{"compound": "Nb1 S3 Tl1", "space_group": "P6_3mc", "method": "r²SCAN", "V/N [Å³/atom]": 25.4}
{"compound": "Cd1 Mn1 O3", "space_group": "Pnma", "method": "PBE", "V/N [Å³/atom]": 10.5}
{"compound": "Ag5 Mn1 O2", "space_group": "R-3m", "method": "r²SCAN", "V/N [Å³/atom]": 14.7}
{"compound": "Na10Ba2O7", "space_group": "Cm", "method": "r²SCAN", "V/N [Å³/atom]": 16.4}
{"compound": "tetragonal CsAuCl3 perovskite", "space_group": "I4/mmm", "method": "r²SCAN", "V/N [Å³/atom]": 30.6, "experimental value": "volume 30.49 Å³/atom (diffraction)"}
{"compound": "CsClO4", "space_group": "I41/amd", "method": "r²SCAN", "V/N [Å³/atom]": 18.6, "experimental value": "CsClO4 (F-43m): volume 21.01 Å³/atom (diffraction)"}
{"compound": "(C2H3N)2(Br2)", "space_group": "C2/m", "method": "r2SCAN+rVV10", "V/N [Å³/atom]": 13.3}
{"compound": "Cs4 Sb2 Sr1", "space_group": "R-3m", "method": "PBE", "V/N [Å³/atom]": 65.6}
{"compound": "Mg1 N1 Sc3", "space_group": "Pm-3m", "method": "PBE", "V/N [Å³/atom]": 18.5}
{"compound": "Al2 B1 La1 Mn2", "space_group": "P4/mmm", "system": "spin-unpolarized", "method": "PBE", "V/N [Å³/atom]": 15.7}
{"compound": "C1 Cd1 F1 K1 O3", "space_group": "P-6c2", "method": "HSE06", "V/N [Å³/atom]": 14.9, "experimental value": "volume 14.43 Å³/atom (293 K, diffraction)"}
{"compound": "Ag1 S2 Tl1", "space_group": "Pna2_1", "method": "r2SCAN+rVV10", "V/N [Å³/atom]": 25.3}
{"compound": "zinc-blende magnesium sulfide", "method": "r²SCAN", "V/N [Å³/atom]": 22.6, "experimental value": "MgS (Fm-3m): volume 17.61 Å³/atom (diffraction)"}
{"compound": "NaLa(CO3)2", "space_group": "Pmc21", "method": "PBE0", "V/N [Å³/atom]": 12.1}
{"compound": "Al2 Cu1 N4 P1", "space_group": "P-42m", "method": "HSEsol", "V/N [Å³/atom]": 9.7}
{"compound": "Ga1 Li1 N4 Si2", "space_group": "Pmn2_1", "method": "HSE06", "V/N [Å³/atom]": 9.8}
{"compound": "Cu4 Eu1 O4 Sr1", "space_group": "I-4m2", "method": "r²SCAN", "V/N [Å³/atom]": 14.4}
{"compound": "Y3Zn11", "space_group": "Immm", "method": "r²SCAN", "V/N [Å³/atom]": 17.4}
{"compound": "As1 Mg1 Rb1", "space_group": "P-6m2", "method": "r²SCAN", "V/N [Å³/atom]": 32.2}
{"compound": "AuCu3-type GdSn3", "method": "PBE", "V/N [Å³/atom]": 26.5, "experimental value": "volume 25.46 Å³/atom (diffraction)"}
{"compound": "Co7 Li4 O14", "space_group": "C2/m", "method": "r2SCAN+U", "V/N [Å³/atom]": 9.1}
{"compound": "Au1 In2 Na1", "space_group": "Cmcm", "method": "r²SCAN", "V/N [Å³/atom]": 23.1}
{"compound": "Ca1 Eu1 O6 Zr2", "space_group": "Pmc2_1", "method": "r²SCAN", "V/N [Å³/atom]": 13.3}
{"compound": "Ra2AcPaO6", "space_group": "Fm-3m", "method": "r²SCAN", "V/N [Å³/atom]": 19.7}